First-principles data

VNbO4 (Pmmm) by SevenNet-l3i5 (machine-learned potential) => volume 12 Å³ per atom
TiWRuAl2 (I4mm), uniaxial strain ∥ [100]: +2% by r2SCAN => volume 15 Å³ per atom
Al3PAs2 (P3m1), -2.4% biaxial strain in the (0001) plane by GFN1-xTB (tight binding) => volume 21 Å³ per atom
SrSnF4 (R-3m) by PBEsol => volume 16 Å³ per atom
NiBN2 (P-6m2) by LDA => volume 11 Å³ per atom
Nb2VN3 (Immm), P = 4.5 GPa by PET-OMat-S (machine-learned potential) => volume 10 Å³ per atom
MoW2N3 (P-62c), (11-20) biaxial strain, ε = -1% by PBEsol => volume 10 Å³ per atom
MgZnO2 (P3m1) by PBE+D3(BJ) => volume 12 Å³ per atom
YTaO4 (yttrium orthotantalate) (P-4m2) by PBE => volume 12 Å³ per atom [experimental value: YTaO4 (P2/c): volume = 12.21 Å³/atom (diffraction)]
orthorhombic perovskite rubidium niobate, (001) biaxial strain, ε = -4.5% by PBE => volume 14 Å³ per atom [experimental value: unstrained RbNbO3 (Amm2): volume = 13.63 Å³/atom (300 K, diffraction)]
Ti2NbTa2C5 (R3m), P = 1.5 GPa by r2SCAN => volume 11 Å³ per atom
Ge2SnSiO8 (P1), -0.75% biaxial strain in the (001) plane by MACE-MPA-0 (machine-learned potential) => volume 18 Å³ per atom
Al6P2As3Sb (P3m1) by PET-OMat-S (machine-learned potential) => volume 19 Å³ per atom
BaSnO2S (P4/mmm), P = 3 GPa by PBE => volume 19 Å³ per atom
LiAlTi2O6 (P4/mmm) by SevenNet-0 (machine-learned potential) => volume 11 Å³ per atom
Tm5Co2Bi (I4/mcm) by PBE => volume 24 Å³ per atom
ScNbMo2Fe2 (Imm2) by SevenNet-l3i5 (machine-learned potential) => volume 16 Å³ per atom
MoSSe (P63mc), +2.4% biaxial strain in the (0001) plane by rev-vdW-DF2 => volume 20 Å³ per atom
Zn2SeTe (P3m1), uniaxial strain ∥ [0001]: +1% by PBE => volume 27 Å³ per atom
Ti4Al2CN (P-3m1), P = 10 GPa by PET-OMat-S (machine-learned potential) => volume 13 Å³ per atom
BaI2 (barium diiodide) (R-3m) by rVV10 => volume 50 Å³ per atom [experimental value: BaI2 (Pnma): volume = 42.18 Å³/atom (diffraction)]
TiSi3O8 (P3m1), uniaxial strain ∥ [1-100]: +2.4% by PBEsol => volume 19 Å³ per atom
Li5TaO5 (C2/m), uniaxial strain ∥ [100]: +1.5% by vdW-DF-cx => volume 10 Å³ per atom
GeSiO4 (Cmmm), uniaxial strain ∥ [100]: -1% by MACE-MPA-0+D3(BJ) (machine-learned potential) => volume 9 Å³ per atom